First-principles data

Within r2SCAN+U, MoO3 (Pnma) is found to have a volumetric mass density of 4.57 g cm⁻³ and an energy above the convex hull of competing phases of 43 meV atom⁻¹. Measurements on MoO3 (rhombic, Pnma) find a density of 4.7 g/cm³.
MoBaO4 (Ia-3d) was studied in r2SCAN+U+rVV10, where its volumetric mass density equals 4.35 g cm⁻³ and its energy above the convex hull of competing phases equals 125 meV atom⁻¹. Experimentally, MoBaO4 (tetragonal, I41/a) has a density of 5.01 g/cm³ (298 K).
Within G0W0 with spin-orbit coupling, Hg3AsS4Cl (P63mc) is found to have a calculated electronic band gap of 2.51 eV. In the lab, it shows an optical gap of 2.41 eV (taken as an indirect gap, at room temperature, from a Tauc plot of absorption, on a single crystal).
MgKAs (P4/nmm) was studied in DD-r2SCANH with spin-orbit coupling, where its smallest vertical gap relative to the band gap Eg, both from DD-r2SCANH equals 0.04 eV.
Sn3Pb5La2 (P4/mmm) was studied in DFT (r2SCAN), where its cell volume per atom equals 29.7 Å^3/atom.
Cr9Si2O15(CH3)2(BO3) (P-1) was studied in r2SCAN+U+rVV10, where its modulus of elasticity in shear equals 34 GPa and its modulus of elasticity equals 84 GPa.
Within r2SCAN+rVV10, In5CuS8 (F-43m) is found to have a formation energy per atom of -0.75 eV/atom.
Ga7Rb2Te (R-3m) was studied in r2SCAN+rVV10, where its formation energy per atom equals -0.33 eV/atom.
The (0001) surface of Tb2Ir3Si (P63/mmc) was studied in DFT (r2SCAN), where its vacuum work function equals 2.71 eV.
rhombohedral perovskite AlBiO3 was studied in HSE06 with spin-orbit coupling, where its ΔEg (smallest vertical gap minus band gap, HSE06 with SOC) equals 0.01 eV and its HSE06 energy gap without minus with spin-orbit interaction equals 0.43 eV.
InRhMg (F-43m) was studied in DFT-PBEsol, where its formation energy per atom equals -0.28 eV/atom.
Ni3Mo2Si (P63/mmc) was studied in DFT (r2SCAN), where its bulk elastic modulus equals 261 GPa.
CsMgVO4 (Pnma) (start: r²SCAN) was studied in G0W0@r2SCAN, where its minimum direct G0W0 band gap (r2SCAN starting point) equals 6.84 eV and its energy difference between the lowest direct and fundamental quasiparticle gaps (G₀W₀, r²SCAN starting point) equals 0.00 eV.
LaBiO3 (C2/m) was studied in r2SCAN+U, where its cell volume per atom equals 17.9 Å^3/atom.
ordered TaTe0.25S1.75 (P63mc) was studied in r2SCAN+rVV10, where its exfoliation energy equals 20.3 meV Å⁻².
Within hybrid DFT (HSE06), pyrochlore Sc2Mn2O7 is found to have a calculated Eg^dir of 2.95 eV.